vdW-DF3-opt2 gives BeCd3Se4 in I-42m an atomic volume of 25 Å3/atom. HSE predicts that BaNiO2 in Cmcm has an atomic volume of 16 Å3/atom. When it is measured, the volume is 15.58 Å³/atom (diffraction). r²SCAN gives zinc-blende Sn0.5Ge0.5 (+4.5% biaxial strain parallel to (001)) an atomic volume of 30 Å3/atom. MACE-MPA-0 (machine-learned potential) gives perovskite potassium trifluorozincate an atomic volume of 14 Å3/atom. Experiment gives it a volume of 13.29 Å³/atom (diffraction). MACE-MPA-0 (machine-learned potential) gives ordered CdSe0.25Te0.75 in R-3m an atomic volume of 28 Å3/atom. DFT-LDA predicts that CuAlSnTe4 in I-4 has an atomic volume of 30 Å3/atom. r²SCAN predicts that Sr2CN2F2 in P-3m1 (+0.5% uniaxial strain along [1-100]) has an atomic volume of 17 Å3/atom. MS2 predicts that zinc orthostannate in Cmmm has an atomic volume of 12 Å3/atom. PET-MAD-S 1.6+D3(BJ) (machine-learned potential) predicts that Ca3SeC3 in Cmmm ([010] axis strained uniaxially by +1.5%) has an atomic volume of 21 Å3/atom. GGA-PBEsol predicts that Ca3BN3 in P4/mmm has an atomic volume of 14 Å3/atom. Experimentally, it has a volume of 14.78 Å³/atom (diffraction). GGA-PBEsol gives YScCS in P6_3mc an atomic volume of 17 Å3/atom. r²SCAN+SOC predicts that BaMg5P4 in P-3m1 has an atomic volume of 22 Å3/atom. r²SCAN gives CaMg6In2 in P4/mmm an atomic volume of 25 Å3/atom. HSE predicts that W3Mn in Cmmm (remark: doubtful) has an atomic volume of 16 Å3/atom. SCAN predicts that CsCl-type RhIn in Pm-3m (-1.6% biaxial strain in the (110) plane) has an atomic volume of 16 Å3/atom. In experiments on unstrained RhIn (Pm-3m), the volume is 16.32 Å³/atom (diffraction). HSE gives Pt2Au3 in R-3m (-1% biaxial strain parallel to (0001)) an atomic volume of 16 Å3/atom. DFT-LDA predicts that Cu3As in P6322 has an atomic volume of 14 Å3/atom. As measured, Cu3As (P-3c1) has a volume of 13.48 Å³/atom (diffraction). r²SCAN predicts that sodium yttrium sulfide in R-3m has an atomic volume of 23 Å3/atom. In experiments on it, the volume is 22.49 Å³/atom (302 K, diffraction). DFT-LDA predicts that HfTi2C in Cmmm has an atomic volume of 15 Å3/atom. r²SCAN gives ordered Ga2SeTe1.5S0.5 in P1 an atomic volume of 28 Å3/atom. PET-OMat-S (machine-learned potential) gives MnIr2Al3 in P4/mmm an atomic volume of 13 Å3/atom. rVV10 gives Ga2TeS in P63mc (at 3 GPa) an atomic volume of 25 Å3/atom. HSE gives table salt in P6_3/mmc an atomic volume of 27 Å3/atom. In experiments on NaCl (Fm-3m), the volume is 22.42 Å³/atom (295 K, diffraction). HSE gives Ta2Pt2In in I4/mmm an atomic volume of 18 Å3/atom.